Computed values

formula; space group; case; expt.; functional; remark; result
CoCO3; R-3c; -; a = 4.658, c = 14.958 Å (calcite type (cobalticalcite), 299 K, X-ray diffraction); revPBE; -; "cell parameter a 4.730 angstrom; lattice parameter c 15.318 angstrom"
rock salt CrN; -; -; formation enthalpy -121 kJ/mol, or -0.627 eV/atom (298 K); r²SCAN; -; formation energy -0.86 eV/atom
trirutile ZnTa₂O₆; -; -; -; HSE06+D3; -; formation energy -2.62 eV/atom
wurtzite AlN; No. 186; at the r2SCAN geometry; electronic permittivity 4.6; r2SCAN with independent particles and r2SCAN's gap; -; ε∞ 4.19
zinc-blende GaN; F-43m; -; GaN (P63mc): volume 11.52 Å³/atom (diffraction); SCAN; -; volume per atom 11.4 Å^3/atom
karrooite (MgTi₂O₅); No. 63; -; volume 11.37 Å³/atom (diffraction); r2SCAN0; -; volume per atom 11.1 Å^3/atom
orthoferrite SmFeO3; Pnma; -; saturation moment per atom 0.0082 μB (orthoferrite, in a saturating field, weak ferromagnetic moment of canted antiferromagnet); r2SCAN+D4; "in its own antiferromagnetic order; 4f moments left out"; magnetic moment per atom 0.00 μ_B/atom
NaNO₂; No. 44; -; -; r2SCANh; -; "shear modulus (isotropic average) 13.3 GPa; Young's modulus of a randomly oriented polycrystal 34.9 GPa; effective isotropic Poisson ratio 0.311; elastic stiffness coefficient c11 37.8 GPa; elastic stiffness coefficient c12 24.6 GPa; elastic stiffness coefficient c13 11.8 GPa"
epsilon-TeI₄; -; at the r2SCAN+rVV10 geometry; -; PBE0; -; calculated minimum direct energy gap 2.91 eV
CuSO4; Pnma; -; formation enthalpy -771.4 kJ/mol, or -1.333 eV/atom (orthorhombic); r2SCAN+U; -; formation energy -1.33 eV/atom
sellaite (MgF₂); -; -; electronic permittivity 1.91 (rutile); PBE0; -; ε∞ 1.91
cubic CoSe₂; -; -; -; MS2; -; magnetic moment per atom 0.33 μ_B/atom
B1 NaBr; -; -; zone-centre TO phonon 134 cm⁻¹ (infrared reflectivity oscillator fit); B3LYP; -; zone-centre transverse optical phonon frequency 115 cm^-1
MgFe2O4; Imma; on the r2SCAN structure; -; HSE; on the structure from r²SCAN; ε∞ 4.69
cubic Laves phase ScIr₂; -; -; a = 7.348 Å (C15); HSE; -; cell parameter a 7.343 angstrom
rock salt BaS; -; at the r2SCAN+rVV10 geometry; electronic permittivity 4.5 (rock-salt); r2SCAN+rVV10 with independent particles and G0W0's gap; -; ε∞ 4.08